Calculated properties

Q: What does DFT-PBEsol give for zircon-type ZrSiO4 (+1.5% [001] uniaxial strain)?
A: The unit-cell edge length a is 6.587 angstrom, the c is 6.076 angstrom, the theoretical density is 4.619 g/cm^3, the average nearest-neighbor distance is 1.718 angstrom, the shortest center-to-vertex distance in the Zr coordination polyhedron is 2.119 angstrom and the maximum first-shell Zr–neighbour separation r_max is 2.293 angstrom.
Experiment gives unstrained ZrSiO4 (I41/amd) a = 6.604, c = 5.978 Å (diffraction). Experiment gives unstrained ZrSiO4 (zircon (high), I41/amd) a density of 4.68 g/cm³.

Q: What does DFT-PBE give for PdNi intermetallic (Pm-3m)?
A: The ΔH_f is 0.07 eV atom⁻¹.

Q: What does PET-OMAD-S (machine-learned potential) give for RuPt2Ni intermetallic (P4/mmm) (-1.2% [110] uniaxial strain) (remark: without LO-TO splitting)?
A: The top zone-centre optical mode is 224 cm^-1.

Task: estimate the DFT (LDA) result for Co2GePd2Si (P-6m2) (remark: not the ground state; doubtful: it includes the strain energy of another functional's geometry).
Answer: ΔH_f -0.22 eV atom⁻¹

Q: What does DFT-r2SCAN give for CaF2-type Ga2Pt ((001) biaxial strain, ε = +0.8%)?
A: The calculated band-gap energy is 0.00 eV.
Experimentally, unstrained Ga2Pt (CaF2 type, Fm-3m) has a band gap of 0 eV (a metal, no gap).

Q: What does DFT-PBEsol give for C4GeSi4Sn (Imm2) (remark: doubtful: the k-mesh, or the interpolation on it, may be too coarse)?
A: The density of states within about 0.2 eV of the Fermi energy is 0.142 states/eV per atom.

Q: What does DFT-PBEsol give for Cu2O4SiZn (P-3m1)?
A: The unit-cell edge length a is 2.896 angstrom, the c is 11.65 angstrom, the theoretical density is 5.586 g/cm^3 and the average nearest-neighbor distance is 1.846 angstrom.

Task: estimate the PET-OMAD-S (machine-learned potential) result for MgPb4Se3Te2 (R3m).
Answer: bulk modulus B_0 47 GPa

Q: What does PET-OMat-S (machine-learned potential) give for CrAu7 intermetallic (Fm-3m)?
A: The longitudinal wave speed c_L in a polycrystal is 2.566 km s⁻¹, the isotropic aggregate V_S is 1.076 km s⁻¹ and the Debye temperature (elastic) is 139.3 K.

Task: estimate the rev-vdW-DF2 result for CdGe2I6 (P-3m1) ((0001) biaxial strain, ε = +3%).
Answer: V/N 37.3 A^3/atom

Q: What does HSE06@PBE give for indium(I) iodide (Cmcm) (+0.8% [010] uniaxial strain)?
A: The calculated smallest direct gap is 1.787 eV.

Q: What does DFT-r2SCAN give for C2Ge3Si4Sn (Cm) ((001) biaxial strain, ε = +2%)?
A: The unit-cell edge length a is 12.46 angstrom, the unit cell dimension b is 3.733 angstrom, the c is 9.005 angstrom, the theoretical density is 4.356 g/cm^3, the average nearest-neighbor distance is 2.099 angstrom and the shortest center-to-vertex distance in the Si coordination polyhedron is 1.904 angstrom.

Task: estimate the DFT (LDA) result for NaLiNb2O6 (sodium lithium niobium oxide) (R3).
Answer: V/N 11.2 A^3/atom

Q: What does DFT-PBE give for BaSrHf2O6 (barium strontium hafnium oxide) (Imm2)?
A: The electron band mass is 0.59 m_0.

Q: What does MACE-MPA-0 (machine-learned potential) give for Ti2IrPtSi4 (titanium iridium platinum silicide) (Pm)?
A: The V/N is 14.3 A^3/atom.

Q: What does MACE-MPA-0 (machine-learned potential) give for Ba2ScTaO6 (barium scandium tantalum oxide) (Pmm2) (+1.5% [100] uniaxial strain)?
A: The strain energy per atom is 2.347 meV atom⁻¹ and the uniaxial tensile stress (negative in compression) is 3.387 GPa.